Calculated properties

Crystal & Space group & Case & Functional & Remark & Result & lab value \\
\hline
MnCo2 & Fd-3m & - & PBEsol & - & minimum optical phonon frequency ω$_{min}$ at the Γ point (imaginary modes negative) 145.8 cm^-1 & - \\
rhombohedral Sc$_{2}$MgO & R$\bar{3}$m, No. 166 & - & PBEsol & - & θ$_{D}$ from elastic constants 468.5 K & - \\
rhombohedral Zn$_{5}$CdS$_{4}$Te$_{2}$ & R3, No. 146 & - & LDA & - & volume 21.9 Å^3/atom & - \\
SrCu2SiTe4 & I222 & - & PBEsol & - & volume 27.6 Å^3/atom & - \\
orthorhombic Zn$_{3}$MgSTe$_{3}$ & Amm2, No. 38 & - & r2SCAN & - & volume 27.4 Å^3/atom & - \\
orthorhombic tridymite (SiO2) & C2221 & +2% uniaxial strain along [100] & Tersoff (force field) & - & volume 15.9 Å^3/atom & unstrained SiO2 (C2221): volume 15.08 Å³/atom (diffraction) \\
W3MoO12 & I4mm & at 6 GPa & HSE06 & - & computed direct band gap 1.512 eV & - \\
B20 AlPt & P2$_{1}$3, No. 198 & - & PBEsol & - & DOS within ~0.2 eV of E$_{F}$ 0.202 states/eV per atom & - \\
hexagonal FeGe & P6/mmm, No. 191 & +3% [0001] uniaxial strain & PBEsol & - & computed energy band gap 0.00 eV & unstrained FeGe (hexagonal kagome (CoSn type), P6/mmm): band gap 0 eV (metallic, no gap) \\
Heusler Co$_{2}$MnSi & - & +1.2% (001) biaxial strain & PBEsol & - & DOS within ~0.2 eV of E$_{F}$ 0.303 states/eV per atom; average Fermi velocity 5.171 10⁵ m/s; spin polarisation near the Fermi level 98.13 %; largest on-site spin moment 2.852 Bohr magnetons; energy difference ΔE with respect to the unstrained lattice 3.146 meV/atom; mean in-plane stress σ$_{∥}$ (positive = tensile) 3.854 GPa & unstrained Co2MnSi (Heusler, Fm-3m): ordered moment 3.57 μB (for Mn) \\
tetragonal Bi$_{2}$Sr$_{5}$OTe & P4/mmm, No. 123 & - & LDA & doubtful: the result may owe much to the strain of another method's geometry & computed direct band gap 0.758 eV & - \\
monoclinic VZr$_{2}$HfN$_{4}$ & Cm, No. 8 & - & N12 & - & DOS within ~0.4 eV of E$_{F}$ 0.431 states/eV per atom; largest on-site spin moment 1.002 Bohr magnetons & - \\
tetragonal Ni$_{2}$MoZrSi$_{4}$ & P4mm, No. 99 & - & BLYP & - & DOS within ~0.2 eV of E$_{F}$ 0.718 states/eV per atom & - \\
triclinic C$_{20}$H$_{19}$NO$_{4}$ & P$\bar{1}$, No. 2 & -1.2% (010) biaxial strain & rVV10 & - & cell parameter a 9.134 Å; lattice constant b 10.02 Å; length of lattice vector c 10.69 Å; ρ 1.376 g/cm^3; average nearest-neighbor distance 1.157 Å; shortest N nearest-neighbour distance 1.029 Å & - \\
monoclinic IrGe & C2/m, No. 12 & - & PBEsol & - & average of the 10 shortest interatomic distances from the Ir site 2.664 Å & - \\
NiWO4 & P2/c & +2% biaxial strain in the (010) plane & r2SCAN & - & volume 10.9 Å^3/atom & unstrained NiWO4 (P2/c): volume 10.65 Å³/atom (diffraction) \\